First-principles data

crystal, symmetry, system, method, mean atomic volume [Å³ per atom], experiment
RuNiSi2, P21, -2.4% biaxial strain in the (001) plane, DFT-PBEsol, 12, -
Na6S5O, P31m, +3.6% biaxial strain in the (0001) plane, PET-OMAD-S (machine-learned potential), 22, -
FePtNi, P3m1, -1.5% biaxial strain in the (0001) plane, MACE-MPA-0 (machine-learned potential), 13, -
TaNb3N4, R-3m, at 2.5 GPa, DFT-r2SCAN, 11, -
PdPtSbNa, P3m1, -, PET-MAD-S 1.6 (machine-learned potential), 21, -
MnP-type FeAs, Pnma, +3% biaxial strain in the (001) plane, PET-OMat-S (machine-learned potential), 14, unstrained FeAs (Pnma): volume = 13.81 Å³/atom (diffraction)
Pb3SnSe4, Cmmm, -, DFT-r2SCAN, 29, -
InGa4N5, R3m, -3% biaxial strain in the (0001) plane, GFN1-xTB (tight binding), 13, -
GaAlO3, Cm, -1.5% biaxial strain in the (001) plane, PET-OMAD-S (machine-learned potential), 10, -
Pb3HfSn2O9, P4/mmm, -, DFT-PBEsol, 14, -
Sc3Ga2N5, C2/m, -1.5% biaxial strain in the (100) plane, PET-OMAD-S+D3(BJ) (machine-learned potential), 10, -
ZrWSe5, I4mm, at 3 GPa, DFT-PBE, 37, -
β-brass (CuZn), -, -, PET-OMat-S (machine-learned potential), 13, volume = 12.77 Å³/atom (diffraction)
HfWMoC2, R3m, -, PET-OMat-S (machine-learned potential), 13, -
Mo4AlS8, F-43m, -, MACE-MPA-0 (machine-learned potential), 18, volume = 17.65 Å³/atom (diffraction)
MgZnO2, R-3m, -0.5% biaxial strain in the (0001) plane, MACE-MPA-0 (machine-learned potential), 10, -
Cd4SSe3, P4/mmm, -, rev-vdW-DF2, 23, -
MgZn2SeTe2, Imm2, -2.4% biaxial strain in the (001) plane, PET-OMat-S+D3(BJ) (machine-learned potential), 27, -
SnGeS3Se, P1, -, rSCAN, 27, -
CdHgTe2, P4/mmm, -, MACE-MPA-0 (machine-learned potential), 29, -
Ga4P2AsSb, I-4, -, DFT-PBEsol, 23, -
AgZn, P-6m2, -, MACE-MPA-0 (machine-learned potential), 16, AgZn (Pm-3m): volume = 15.72 Å³/atom (diffraction)
Ta3MoO6, R3, -, PET-MAD-S 1.6 (machine-learned potential), 11, -
Sm2TiAlO6, P4/mmm, -, SevenNet-l3i5 (machine-learned potential), 11, -